First-principles data

We ran DFT (PBE) on the (110) surface of Heusler Co2MnGa in Fm-3m (6.1 Å film) and found that its work function Φ is 4.7 eV.
We ran DFT (LDA) on a neutral cadmium vacancy defect in spinel cadmium selenochromite (28-atom simulation cell) and found that its total spin moment per cell is 22.01 μB and its largest local magnetic moment (spin contribution) is 2.741 μB.
We ran DFT (PBE) on the (100) surface of Pb6S5Se in C2/m (12.8 Å film) and found that its VBM depth below vacuum is 4.5 eV.
When γ-GaSe in R3m is calculated with DFT (LDA), the V/N is 24 A^3/atom. In the lab, GaSe (P63/mmc) shows a volume of 24.13 Å³/atom (diffraction).
We ran DFT (r2SCAN) on the (010) surface of PtNiSi2 in Pmc21 (22.9 Å film) and found that its theoretical bandgap is 0.0 eV.
We ran DFT (PBEsol) on P substituting for S in a sheet of MoSTe (25% P) and found that its z_max − z_min of the atomic positions is 3.342 Å, its average distance from the impurity site to the 3 nearest atoms is 2.385 Å and its relative change in area per atom is 1.977 %.
We ran MACE-MPA-0 (machine-learned potential) on substitutional nitrogen on the oxygen site in Zr3O in P6322 (1/6 substitution) and found that its substitution energy E_sub is 2.2 eV.
When substitutional aluminum on the tin site (site 2 of 2) in ZrSn2SSe5 in P3m1 (1/8 substitution) is calculated with PBE+D3(BJ) (remark: doubtful), the total spin moment per cell is 0.298 μB and the largest local magnetic moment (spin contribution) is 0.018 μB.
When CdSnP2 (cadmium tin diphosphide) in P3m1 is calculated with DFT (PBEsol), the unit-cell edge length a is 4.144 Å, the c-axis lattice parameter is 6.784 Å, the crystallographic density Dx is 4.825 g/cm^3, the average nearest-neighbor distance is 2.501 Å and the separation of the closest pair of atoms is 2.454 Å. When CdSnP2 (chalcopyrite, I-42d) is measured, the density is 4.86 g/cm³ (from lattice constants).
When a (100) film of ZrO2 (about 10 Å thick) is calculated with DFT (PBEsol), the theoretical bandgap is 3.5 eV.
We ran PET-OMat-S+D3(BJ) (machine-learned potential) on substitutional selenium on the chlorine site in Rb2MoAgCl6 in Fm-3m (1/18 substitution) and found that its substitution energy E_sub is 2.1 eV.
We ran DFT (PBE) on the (001) surface of rock-salt ZrN in Fm-3m (9.2 Å film) and found that its work function Φ is 2.2 eV. Experimentally, ZrN (Fm-3m) has a work function of 3.9 eV.
When a GeSi4C(11-20) slab in P3m1 (7.3 Å slab) is calculated with PET-MAD-S 1.6 (machine-learned potential), the E_surf is 1.3 J/m2.
We ran DFT (PBEsol) on Pb6Se2STe3 in Cm and found that its formation energy from the elements is -0.4 eV/atom.
When a neutral O vacancy (next to 4 Mg and 2 Zn) in Mg5ZnO6 in C2/m (24-atom cell) is calculated with DFT (r2SCAN), the theoretical widest DOS gap near the Fermi level EF is 2.722 eV and the theoretical energy separation between the highest filled and lowest empty states is 2.722 eV.
When a 2D sheet of Sn2ZnO3 in P21/m (2 layers thick) is calculated with HSE03, the CBM depth below vacuum is 3.1 eV.
When a SnSi2(11-20) slab in P3m1 (H-passivated thin film, t = 8.3 Å) is calculated with hybrid DFT (HSE06), the theoretical bandgap is 1.8 eV.
When ordered AgBr0.75Cl0.25 in P-43m is calculated with HSE06+D3(BJ) (remark: doubtful: it includes the strain energy of another functional's geometry), the ΔE_mix vs. F-43m AgBr and F-43m AgCl is 0.856 meV/atom.
We ran DFT (r2SCAN) on titanium(IV) oxide(B) and found that its theoretical widest DOS gap near the Fermi level EF is 3.200 eV and its theoretical energy separation between the highest filled and lowest empty states is 3.200 eV. When TiO2 (C2/m) is measured, the band gap is 3.0 eV (TiO2 (B), n-type).
When substitutional platinum on the ruthenium site in RuIr in R-3m (1/16 substitution) is calculated with DFT (r2SCAN), the unit-cell edge length a is 2.703 Å, the c-axis lattice parameter is 13.25 Å, the average distance from the impurity site to the 12 nearest atoms is 2.728 Å and the relative change in volume per atom is 0.358 %.
We ran PBE+D3 on substitutional sulfur on the iodine site in CsBa2PI2 in P-6m2 (1/8 substitution) and found that its total spin moment per cell is 1 μB and its largest local magnetic moment (spin contribution) is 0.574 μB.
We ran DFT (PBEsol) on substitutional zinc on the germanium site in ordered TiSi0.5Ge0.5 in P2/m ((001) biaxial strain ε∥ = +1.5% (ordered-cell indexing), 1 of 6 sublattice sites) and found that its unit-cell edge length a is 2.866 Å, its lattice parameter b is 3.828 Å, its c-axis lattice parameter is 5.533 Å, its average distance from the impurity site to the 12 nearest atoms is 2.777 Å and its relative change in volume per atom is -0.492 %.
We ran revPBE on a SrPbZrTiO6(100) slab in I-4 (8.6 Å slab) (remark: doubtful: it includes the strain energy of another functional's geometry) and found that its E_surf is 0.9 J/m2.
We ran revPBE on the (001) surface of ZrOS in P213 (11.4 Å film) (remark: doubtful: it includes the strain energy of another functional's geometry) and found that its E_surf is 1.3 J/m2.